Computed values

Formula & Symmetry & System & Theory & Theoretical band gap [eV] & measured \\
\hline
Nb4AsP3 & No. 5 & under biaxial strain of +1.6% in the (001) plane & BLYP & 0.00 & - \\
Na4Au2SbAs & No. 38 & under biaxial strain of -1.5% in the (100) plane & DFT-PBE & 0.30 & - \\
Ge2ZrTiO6 & I4mm & at 5 GPa & DFT (LDA) & 1.42 & - \\
rocksalt indium arsenide & - & - & HSE03 & 0.00 & InAs (phase not stated): band gap 0.36 eV (typical value) \\
MgZnO2 & No. 156 & - & GW (G₀W₀@PBE) & 3.56 & MgZnO2 (alloy, P63mc): band gap 4.5 eV (film) \\
MoSeTe & - & nanosheet, keeping the HfSeTe lattice & DFT-HSE06 & 0.00 & - \\
TaO2F (tantalum dioxyfluoride) & No. 123 & +0.75% [110] uniaxial strain & HSE06@PBE & 3.39 & unstrained TaO2F (Pm-3m): optical gap 4.1 eV (powder, diffuse reflectance) \\
KNaSbNbO6 & No. 47 & - & WC & 1.35 & - \\